Calculated properties

Q: What does DFT-PBEsol give for NiAs-type vanadium phosphide(10-10) surface (10.7-Å-thick slab)?
A: The WF is 4.81 eV.

Task: estimate the PBE+D3 result for a free-standing 2D crystal of trigonal InGaS2 (P-3m1) (3L).
Answer: me* 0.20 m0

Q: What does DFT-PBEsol give for the neutral S vacancy (VS) (next to 3 Zr) in trigonal ZrSnS4 (P-3m1) (24-atom supercell) (remark: doubtful: the moment doesn't fit the electron count, so bands are partly filled on this k-mesh)?
A: The total spin magnetic moment of the cell is 1.066 Bohr magnetons and the largest local magnetic moment (spin contribution) is 0.129 Bohr magnetons.

Task: estimate the r²SCAN+rVV10 result for a neutral Zr vacancy in HfZrO4 (P21/c) (36-atom cell).
Answer: total spin magnetic moment of the cell 3.997 Bohr magnetons and largest local magnetic moment (spin contribution) 0.516 Bohr magnetons

Task: estimate the DFT-PBE result for the neutral Ta vacancy (VTa) in tetragonal ScSi2TaO8 (I-4m2) (48-atom supercell).
Answer: largest local magnetic moment (spin contribution) 0.348 Bohr magnetons

Q: What does DFT (r2SCAN) give for rhombohedral copper gallium telluride (R3m) (remark: doubtful: the average over energy may be far from the value at the Fermi level itself, and can even change the other way)?
A: The density of states within about 0.4 eV of the Fermi energy is 0.166 states/eV per atom.

Q: What does DFT-PBEsol give for rhombohedral MgZnTe2(11-20) surface (R3m) (8.8-Å-thick slab)?
A: The E_surf is 0.32 J/m^2.

Task: estimate the PBE+D3(BJ) result for WMoSTe3 (Pmn21).
Answer: mean atomic volume 22.7 A^3/atom

Q: What does DFT-PBEsol give for orthorhombic AgAu2In (F222)?
A: The density of states within about 0.4 eV of the Fermi energy is 0.275 states/eV per atom and the mixing enthalpy with respect to I4/mmm Au3In and I4/mmm Ag3In is -35.24 meV per atom.

Task: estimate the RPBE result for trigonal Ti3CrFe4S8 (P-3m1) (remark: doubtful: it includes the strain energy of another functional's geometry).
Answer: E_form -0.81 eV/atom

Task: estimate the PBE+D3 result for orthorhombic Sn3ZnO4 (Amm2).
Answer: orientationally averaged effective hole mass (harmonic average) 0.838 m0

Experiment gives MnTe (P63/mmc) a volume of 25.08 Å³/atom (diffraction).
Q: What does DFT-PBE give for α-manganese telluride (remark: not the ground state)?
A: The mean atomic volume is 22.8 A^3/atom.

Q: What does PET-OMat-S (machine-learned potential) give for rhombohedral CdZnSeTe (R3m)?
A: The mean atomic volume is 29.8 A^3/atom.

Task: estimate the DFT (r2SCAN) result for a (010) film of TiMo (about 12 Å thick ({110} on the underlying cubic axes), with Al for the outermost Ti).
Answer: density of states within about 0.2 eV of the Fermi energy 0.888 states/eV per atom

When CuInSe2 (I-42d) is measured, the ionisation energy is 5.65 eV (single crystal, (011) face, photoelectron spectroscopy).
Task: estimate the DFT (LDA) result for the (110) surface of chalcopyrite CuInSe2 (I-42d) (8.2 Å film).
Answer: ionization energy 5.22 eV

As measured, WS2 (3-layer polytype, R3m) has an optical gap of 1.7 eV (nanostructure, 2 layers, photoluminescence).
Q: What does hybrid DFT (HSE06) give for a free-standing 2D crystal of rhombohedral tungsten disulfide (5L)?
A: The calculated energy gap is 1.49 eV.

Q: What does DFT-PBE give for orthorhombic HfZrSi2(010) surface (Pmc21) (10.6-Å-thick slab)?
A: The E_surf is 2.26 J/m^2.

Task: estimate the hybrid DFT (HSE06) result for monoclinic Pb5Se3Te2 (C2/m).
Answer: calculated max. energy gap near EF 0.789 eV and calculated HOMO-LUMO energy gap ΔEHL 0.789 eV

Task: estimate the r²SCAN+D3(BJ)-ATM result for the (100) surface of GeSiO4 (Cmmm) (12.3 Å film).
Answer: EA 4.67 eV

Task: estimate the DFT-PBEsol result for trigonal MgCdZn2O4 (P3m1).
Answer: E_form -1.62 eV/atom

Q: What does PBE+D3(BJ) give for a neutral Bi antisite on the Sb site (BiSb) (site 3 of 3) in triclinic BiSbTe3 (P1) (30-site supercell, all Δμ = 0 relative to the elemental phases)?
A: The defect formation energy is -0.26 eV.

Task: estimate the DFT (LDA) result for a free-standing 2D crystal of trigonal ScGaS3 (P3m1) (1-layer slab) (remark: doubtful).
Answer: EA 4.28 eV

Q: What does DFT-PBEsol give for a neutral Y-on-Sc antisite (site 1 of 2) in YSc2AlN4 (P2/m) (32-atom cell, from the pure elements) (remark: doubtful: the cell's symmetry or starting geometry may have kept it from a lower structure)?
A: The defect formation energy is 1.30 eV.

Q: What does PW91 give for orthorhombic Ge2Si(100) surface (Pmn21) (slab thickness 8.0 Å, H-passivated)?
A: The EA is 3.25 eV.

Task: estimate the DFT-PBEsol result for tetragonal LiAgCl2(110) surface (P4/mmm) (5.3-Å-thick slab).
Answer: ionization energy 5.40 eV

Q: What does DFT-PBEsol give for Ga substituting for Hg (next to 1 S and 3 Te) in Hg2STe (P3m1) (1 in 18)?
A: The substitutional energy is -0.60 eV.

Q: What does DFT-PBE give for N replacing O (NO) in tetragonal manganese dioxide (P42nm) (1/24 substitution)?
A: The largest local magnetic moment (spin contribution) is 2.518 Bohr magnetons.

Task: estimate the MS2 result for Ru9Hg3BC2 (P-3m1).
Answer: density of states within about 0.4 eV of the Fermi energy 0.670 states/eV per atom, spin polarisation in the vicinity of the Fermi level -6.00 % and largest local magnetic moment (spin contribution) 0.607 Bohr magnetons

Task: estimate the DFT-PBE result for In replacing Ca (InCa) in tetragonal CaMnF4 (I4/mcm) (1/4 substitution).
Answer: substitutional energy 5.96 eV

Q: What does SevenNet-0 (machine-learned potential) give for the (110) surface of AgNiAl (I4mm) (6.4 Å film)?
A: The E_surf is 1.30 J/m^2.

Q: What does WC give for a neutral Ge antisite on the C site (GeC) in tetragonal Ge2Si5C (I-4) (32-site supercell, all Δμ = 0 relative to the elemental phases) (remark: doubtful: it includes the strain energy of another functional's geometry)?
A: The defect formation energy is 0.87 eV.

Task: estimate the HSE06@PBE result for a neutral interstitial O atom (O_i) in tetragonal ZrSi5N8 (I-4) (28-atom supercell).
Answer: calculated max. energy gap near EF 4.631 eV and calculated HOMO-LUMO energy gap ΔEHL 4.631 eV